Calculations on Tl2Ag2ZrS4 [C222] with r²SCAN+rVV10 yield a magnetic moment per atom of 0.00 Bohr magnetons per atom.
With DFT (r2SCAN), we obtain for NaCoSnO4 [P-6] an atomic volume of 10.5 Å³/atom.
With DFT (r2SCAN), we obtain for Ge [P-6m2] a formation energy from the elements of 0.12 eV atom⁻¹.
With DFT (r2SCAN), we obtain for Rb2LiLaH6 [Fm-3m] (no spin) an atomic volume of 18.3 Å³/atom.
With r²SCAN+U, we obtain for MnV3O5 [P-1] a magnetic moment per atom of 0.00 Bohr magnetons per atom.
Calculations on GaZr5O8 [P-4m2] with DFT (PBE) yield a density of 6.10 g cm⁻³, a decomposition energy ΔEd (compound minus competing phases) of 122 meV/atom, a cohesive energy of 7.09 eV atom⁻¹ and an electronic density of states at the Fermi level N(EF) of 0.16 per eV per atom.
With DFT (PBE), we obtain for Hf3Ir3Ge2 [Cmcm] an atomic volume of 17.8 Å³/atom.
With r²SCAN+D4, we obtain for GePH6Cl [R3m] a magnetic moment per atom of 0.00 Bohr magnetons per atom.
With hybrid DFT (HSE06), we obtain for PtSbTe [P2_13] a computed band gap of 0.00 eV.
With DFT (r2SCAN), we obtain for MnRuF6 [P-1] a formation energy from the elements of -2.37 eV atom⁻¹.
With r²SCAN+U, we obtain for Na2NiSn2O6 [C2/m] (remark: the magnetic order is undecided) a magnetic moment per atom of 0.18 Bohr magnetons per atom.
With DFT (r2SCAN), we obtain for Be4In3Al5S16 [Pm] a formation energy from the elements of -1.09 eV atom⁻¹.
With DFT (r2SCAN), we obtain for tetradymite-type Hf2PTe2 a magnetic moment per atom of 0.00 Bohr magnetons per atom.
With DFT (r2SCAN), we obtain for Ba4Cu3TeO12 [C2/m] a computed direct band gap of 0.78 eV.
Experimentally, TlI (Cmcm) has a band gap of 2.87 eV (single crystal, 2 K, polarised reflectance). With hybrid DFT (HSE06), we obtain for TlI [I4_1/a] a computed direct band gap of 2.92 eV.
Calculations on Be3H4Cl2 [C2] with hybrid DFT (HSE06) yield an atomic volume of 13.2 Å³/atom.
Calculations on Ni2GaSi3 [P-4m2] with DFT (r2SCAN) yield a density of 5.65 g cm⁻³, a decomposition energy ΔEd (compound minus competing phases) of -29 meV/atom, a cohesive energy of 4.74 eV atom⁻¹ and an electronic density of states at the Fermi level N(EF) of 0.17 per eV per atom.
Calculations on SrCa2FeTe4Cl [I4/mcm] with DFT (PBE) yield a computed band gap of 0.35 eV.
Calculations on NbMn2Si2 [I4/mmm] with DFT (r2SCAN) (remark: the magnetic order is undecided) yield a magnetic moment per atom of 0.95 Bohr magnetons per atom.
With DFT (PBEsol), we obtain for Hg2O [Cmcm] a formation energy from the elements of -0.20 eV atom⁻¹.
Calculations on CsBiF6 [R-3] with DFT (r2SCAN) yield a density of 5.06 g cm⁻³, a decomposition energy ΔEd (compound minus competing phases) of -128 meV/atom and a cohesive energy of 3.44 eV atom⁻¹.
Calculations on CaLa2ZrO6 [P2_1/c] with DFT (r2SCAN) yield an atomic volume of 14.6 Å³/atom.
Calculations on CsCr2OS2 [Pmma] (double counting: fixed, kelvin: 600) with PBEsol+DMFT at 600 K with a fixed double counting, paramagnetic yield a band gap of the paramagnetic state from DMFT of 0.0 eV, a maximum single-axis long-lived local moment of the paramagnetic phase from DMFT of 3.5 μ_B and a maximum instantaneous local moment along a single axis (DMFT) of 3.69 μ_B.
With r²SCAN+U, we obtain for La2CuCoO6 [R-3] a formation energy from the elements of -2.45 eV atom⁻¹.
Calculations on LiCuGa2Se4 [Pc] with hybrid DFT (HSE06) yield a computed band gap of 2.23 eV.
With hybrid DFT (HSE06), we obtain for KCdMn2O8 [R-3] a computed band gap of 0.00 eV.
With DFT (PBE), we obtain for RbSbF6 [R-3] a density of 3.61 g cm⁻³, a decomposition energy ΔEd (compound minus competing phases) of -250 meV/atom and a cohesive energy of 3.85 eV atom⁻¹.
Calculations on LuBiTa2O8 [C2] with hybrid DFT (HSE06) yield a computed direct band gap of 4.75 eV.
Calculations on Li2Sr2BN3 [R-3m] with r²SCAN+rVV10 yield a density of 3.54 g cm⁻³, a decomposition energy ΔEd (compound minus competing phases) of 74 meV/atom and a cohesive energy of 4.42 eV atom⁻¹.
In experiments on Fe2O3 (α, R-3c), the ordered moment is 4.9 μB (for Fe). In experiments on Fe2O3 (γ (maghemite, defect spinel), Fd-3m), the saturation magnetisation is 0.511 T. With hybrid DFT (HSE06), we obtain for Fe2O3 [Cmc2_1] a max. atomic moment of 3.66 μ_B, a μ_0M_s of 0.00 T and a lowest energy among non-FM spin configurations, referenced to FM of -332 meV per magnetic atom.
With DFT (r2SCAN), we obtain for YNb3O6 [Immm] an atomic volume of 12.3 Å³/atom.
Calculations on Ba2YCu3O8 [P4/mmm] with DFT (r2SCAN) yield a max. atomic moment of 0.50 μ_B, a μ_0M_s of 0.00 T, an unsigned degree of spin polarisation at EF of 0.0 % and a lowest energy among non-FM spin configurations, referenced to FM of -19 meV per magnetic atom.